{"formula": "Ge in Si(001) under Cl at Δμ = −0.45 eV", "xc": "Our DFT code (LDA)", "surface energy γ [J/m²]": 0.798, "critical Δμ for surface clearing [eV]": -1.02, "chemical-potential margin to the nearest phase boundary [eV]": 0.57, "energy of segregation [eV]": -0.0477}
{"formula": "10 µm of 3C-SiC, doped to 3.5e15 cm⁻³", "xc": "Band-to-band tunnelling model with HSE06 gap and PBE momentum matrix elements", "remark": "an upper limit", "decimal logarithm of the current density due to tunnelling at breakdown [A/cm²]": -20}
{"formula": "hexagonal bismuth indium fluoride (BiInF8)", "sg": "P6_222", "xc": "r2SCAN+rVV10", "splitting between the top two valence bands at the VBM [eV]": 0.11, "minimum interband spacing to the next-higher band over near-edge electron states [eV]": 0.64, "minimum splitting between the top two valence bands near the VBM [eV]": 0.00, "abs(Ec↑ − Ec↓) [eV]": 0.00, "magnitude of the exchange splitting of the valence band edge [eV]": 0.00}
{"formula": "OV⁰ defect in cubic SiC at a strain of (+0.8, +0.8, 0)%", "xc": "ΔSCF r2SCAN with transition dipole from the orbitals", "τ_rad [ns]": 31.0}
{"formula": "10^18.9 cm⁻³ Na-doped SnSe from growth at 550 °C and anion share 1", "xc": "Our DFT code (r2SCAN)", "log₁₀(p/cm⁻³)": 20.13, "log₁₀ of the concentration of compensating charges in cm⁻³": 14.27, "dopant supersaturation [eV]": -0.356}
{"formula": "orthorhombic Zn3AsI3", "sg": "Amm2", "case": "start: r²SCAN", "xc": "GW (G0W0@r2SCAN)", "theoretical VBM–CBM gap [eV]": 2.64}
{"formula": "orthorhombic cesium barium indium telluride (CsBaInTe3)", "sg": "Cmcm", "case": "(130) face", "xc": "r2SCAN+rVV10", "surface energy [J/m²]": 0.27}
{"formula": "HfPt5", "sg": "P-62m", "xc": "DFT-r2SCAN", "density ρ [g/cm^3]": 20.03, "decomposition energy (negative if stable) [meV/atom]": 85, "cohesive energy [eV/atom]": 6.51, "DOS at EF [per eV per atom]": 0.53}
{"formula": "10^20.4 cm⁻³ Tl-doped SnS from growth at 300 °C and anion share 1", "xc": "VASP (PBEsol with hybrid band edges)", "remark": "in holes, at the solubility limit", "common logarithm of the doping limit per cubic centimetre": 19.97}
{"formula": "CaScGe", "sg": "I4/mmm", "case": "(001) surface", "xc": "DFT-r2SCAN", "work function Φ [eV]": 2.66}
{"formula": "10^20.3 cm⁻³ Nb-doped MoSe2 from growth at 950 °C and anion share 0.7", "xc": "VASP (PBEsol with hybrid band edges)", "log₁₀(p/cm⁻³)": 19.53, "acceptor ionisation energy [eV]": 0.147, "dopant supersaturation [eV]": -0.289}
{"formula": "hexagonal lithium aluminum oxide (LiAlO2)", "sg": "P6_3mc", "xc": "DFT-HSE06", "theoretical minimum direct band gap [eV]": 8.35}
{"formula": "H3C–Si–O–Si(NH)–NH2 surface dimer", "xc": "DFT-PBE", "destabilization energy from strain and crowding [eV per dimer]": 0.98, "ionization energy [eV]": 3.88}
{"formula": "Rh3TlB2", "sg": "R-3m", "case": "(0001) surface", "xc": "r2SCAN+rVV10", "work function Φ [eV]": 4.37}
{"formula": "BaAgBi", "sg": "Pmmn", "xc": "r2SCAN+rVV10", "cell volume per atom [A^3/atom]": 33.0, "experiment": "BaAgBi (P63/mmc): volume = 32.39 Å³/atom (diffraction)"}
{"formula": "tetragonal LaPt3 intermetallic", "sg": "I4_1/amd", "case": "H_i defect", "xc": "DFT-r2SCAN", "binding energy of an extra hydrogen atom to the host lattice [eV]": -0.07, "volume occupied by a single inserted H atom [Å³]": 2.9, "change in total magnetic moment of the cell on adding one H atom [μB]": 0.00}